DFT results

compound & space group & method & remark & result & experiment \\
\hline
P4/nmm PbClF(001) on P-43m Cu3TaSe4(100) & - & r²SCAN+rVV10 & - & d_min (film–substrate) 2.36 Å & - \\
HgF2(111) [Fm-3m]/YOF(0001) [R-3m] interface & - & r²SCAN+rVV10 & - & ideal work of separation 1.09 J m⁻²; d_min (film–substrate) 2.40 Å; interface dipole potential step ΔV 0.00784 eV & - \\
Fm-3m Cu(111) on R3c Ag3AsS3(11-20) & - & r²SCAN+rVV10 & - & d_min (film–substrate) 2.31 Å; interface dipole potential step ΔV 0.392 eV & - \\
anti-CdI2-structured Ta2C(0001)–Ba(110) interface & - & r²SCAN+rVV10 & - & ideal work of separation 1.95 J m⁻²; work of adhesion (capped at twice the metal surface energy) 0.798 J m⁻²; wetting angle θ 0 deg; interface distance d_int 3.08 Å & - \\
2D heterostructure MoS2/GeS & - & r²SCAN+rVV10 & - & binding energy between the layers 18.5 meV Å⁻²; vertical distance between the layers 3.25 Å; potential step due to the interface dipole 0.0635 eV & - \\
2D heterostructure WTeS/TeO2 & - & r²SCAN+rVV10 with HSE06 band edges & this method failed a lab check: barrier for holes & valence band lineup (TeO2 measured from WTeS) -0.605 eV & - \\
Pd4S(100) [P-421c]/SnO(001) [P4/nmm] contact & - & r²SCAN+rVV10 with HSE06 band edges & this method failed a lab check: a barrier's change between two metals on one substrate & Schottky barrier to the conduction band 0.0593 eV; Schottky barrier to the valence band 0.183 eV & - \\
TaSi2(10-10) [P6422]/Bi(01-12) [R-3m] interface & - & r²SCAN+rVV10 & - & ideal work of separation 1.64 J m⁻²; d_min (film–substrate) 2.75 Å; work function difference (TaSi2 minus Bi) -0.169 eV & - \\
Ti2Se & P63/mmc, no. 194 & r2SCAN & - & V/N 18 Å^3/atom & Ti2Se (Pnnm): volume = 16.46 Å³/atom (diffraction) \\
Sr(0001) [P63/mmc]/CuAl(001) [C2/m] interface, lattice match 2 & - & r²SCAN+rVV10 & - & ideal work of separation 2.05 J m⁻²; d_min (film–substrate) 2.90 Å; work function difference (Sr minus CuAl) -1.73 eV & - \\
Lu2Si2O7(110) [C2/m] on an Ar(111) [Fm-3m] substrate & - & r²SCAN+rVV10 with HSE06 band edges & - & valence band lineup (Lu2Si2O7 measured from Ar) 2.73 eV; conduction band lineup (Lu2Si2O7 measured from Ar) -0.961 eV & - \\
Ge(100)/Zr5Ge3 interface & - & r²SCAN with HSE06 band edges & - & Schottky barrier to the conduction band 0.556 eV; Schottky barrier to the valence band 0.0964 eV & - \\
MgF2(110) [P42/mnm] on a TiO2(110) [P42/mnm] substrate, lattice match 4 & - & r²SCAN+rVV10 with HSE06 band edges & - & valence band lineup (MgF2 measured from TiO2) -2.81 eV; conduction band lineup (MgF2 measured from TiO2) 3.45 eV & - \\
TaMoN(001) [P4/nmm]/AlSb(100) [F-43m] interface & - & r²SCAN+rVV10 & this method failed a lab check: work of separation & ideal work of separation 1.41 J m⁻² & - \\
BaZrO3(100) [Pm-3m] on an AgInTe2(001) [I-42d] substrate & - & r²SCAN+rVV10 with HSE06 band edges & - & valence band lineup (BaZrO3 measured from AgInTe2) -1.42 eV; conduction band lineup (BaZrO3 measured from AgInTe2) 2.46 eV & - \\
AlHf on amorphous ZrO2 & - & r2SCAN & a learned potential made the glass; this method failed a lab check: effective work function on HfO₂ & WF_eff 3.78 eV & - \\
Ta4FeGa & P4/mcc, no. 124 & r2SCAN & - & largest atom-resolved magnetic moment 1.68 Bohr magnetons; μ_0M_s 0.00 T; spin polarization ratio at the Fermi energy (absolute value) 0.00 %; energy of the lowest non-ferromagnetic order relative to the ferromagnetic state -32 meV per magnetic atom & - \\
R-3m KBiS2(10-14) on F-43m LiZnP(110) & - & r²SCAN+rVV10 & - & ideal work of separation 0.684 J m⁻²; d_min (film–substrate) 2.42 Å; interface dipole potential step ΔV -1.06 eV & - \\
a-SiO2/(Ge,Y)Ox/a-HfO2 (Ge:Y = 75:25 in the interlayer) & - & r2SCAN & a learned potential made the glass & ΔVt -0.084 V; Δt (thickness added to the stack) 2.66 Å; E_form per cation w.r.t. crystalline oxide 0.184 eV & - \\
Hf(0001) [P63/mmc]/InP(111)B [F-43m] interface & - & r²SCAN+rVV10 & this method failed a lab check: work of separation & ideal work of separation 3.44 J m⁻² & - \\
Mg(0001) [P63/mmc]/MoS2(0001) [P63/mmc] interface & - & r²SCAN+rVV10 & - & d_min (film–substrate) 2.63 Å; interface dipole potential step ΔV -0.894 eV & - \\
ZrO2(100) [Pca21]/ZrGeO4(001) [I41/a] interface & - & r²SCAN+rVV10 & - & ideal work of separation 3.08 J m⁻²; d_min (film–substrate) 2.14 Å; interface dipole potential step ΔV 0.0593 eV & - \\
2D heterostructure SnS/InSe & - & r²SCAN+rVV10 & - & binding energy between the layers 15.2 meV Å⁻²; vertical distance between the layers 3.39 Å; potential step due to the interface dipole -0.0324 eV & - \\
Nb(110) [Im-3m]/CuGaS2(103) [I-42d] interface, lattice match 4 & - & r²SCAN+rVV10 & - & d_min (film–substrate) 2.39 Å; interface dipole potential step ΔV -0.921 eV & - \\